First-principles data

- SnGa4O7 in Pmn21: r²SCAN static dielectric constant ε_0 8.5
- KMnSb in P4/nmm: r2SCAN+rVV10 and HSE06 static dielectric constant ε_0 10.0
- tetragonal CsN3 in I4/mcm: r²SCAN static dielectric constant ε_0 5.7
- LiBC in P63/mmc: r²SCAN static dielectric constant ε_0 15.1; vs lab value: static permittivity = 15 (Lorentz-oscillator fit of infrared reflectivity)
- Zn3GeTe2F6 in C2: r²SCAN static dielectric constant ε_0 10.0
- IOF3 in P212121: r2SCAN and r2SCAN+rVV10 static dielectric constant ε_0 7.9
- WLaBa2O6 in C2/m: r2SCAN+U and HSE06 static dielectric constant ε_0 32.0
- Pb2O3 in Cmcm: r2SCAN and r2SCAN+rVV10 static dielectric constant ε_0 31.0; vs lab value: Pb2O3 (P21/c): static permittivity = 15 (powder, 300 K, dielectric measurement)
- CsFeHPO4F2 in C2221: r2SCAN+U and HSE06 static dielectric constant ε_0 9.3
- YKO2 in R-3m: r²SCAN static dielectric constant ε_0 13.1
- CsMoO6I in Pna21: r²SCAN static dielectric constant ε_0 12.7
- wolframite-type MnMoO4 in P2/c: r2SCAN+U and HSE06 static dielectric constant ε_0 16.8; vs lab value: MnMoO4 (C2/m): static permittivity = 8.5 (ceramic, microwave frequency)
- Na3ScB2O6 in P21/c: r²SCAN static dielectric constant ε_0 10.5
- Mo3La2O12 in P-421m: r²SCAN static dielectric constant ε_0 9.0
- V2Sr2O7 in P-1: r²SCAN static dielectric constant ε_0 13.5
- BiMnVO5 in P-1: r2SCAN+U and HSE06 static dielectric constant ε_0 16.2
- Hg3MgS4 in P-43m: r2SCAN and r2SCAN+rVV10 static dielectric constant ε_0 16.7
- Cd3HgTe4 in P-43m: r2SCAN and r2SCAN+rVV10 static dielectric constant ε_0 13.2
- Ca3P6O6N8 in P-3: r²SCAN static dielectric constant ε_0 29.3
- Ruddlesden-Popper TiSr2O4: r²SCAN static dielectric constant ε_0 59.7; vs lab value: static permittivity = 37.4 (Ruddlesden-Popper n=1, ceramic, 300 K, dielectric measurement)
- SrSi2O5 in Cmce: r²SCAN static dielectric constant ε_0 12.4
- rhombohedral Cr2S3: PBEsol+U static dielectric constant ε_0 17.6
- LiNbF6 in R-3: r²SCAN static dielectric constant ε_0 6.5
- CuBaSeF in P4/nmm: r²SCAN static dielectric constant ε_0 13.0
- AlBa3O4F in Pnma: r²SCAN static dielectric constant ε_0 15.7
- AlBiSr2Te5 in Cmc21: r2SCAN and r2SCAN+rVV10 static dielectric constant ε_0 24.0
- C6H12Li2O12S2 in P-1: r2SCAN and r2SCAN+rVV10 static dielectric constant ε_0 5.0
- SrZnSnSe4 in Ama2: r2SCAN and r2SCAN+rVV10 static dielectric constant ε_0 10.3
- K3BS3 in P21/c: r2SCAN and r2SCAN+rVV10 static dielectric constant ε_0 7.4
- Ga5CuS8 in C2: r²SCAN static dielectric constant ε_0 9.3
- RuTiBiO6 in P312: r2SCAN and HSE06 static dielectric constant ε_0 55.4
- Ca2BaSbAs in P4mm: r2SCAN and r2SCAN+rVV10 static dielectric constant ε_0 12.6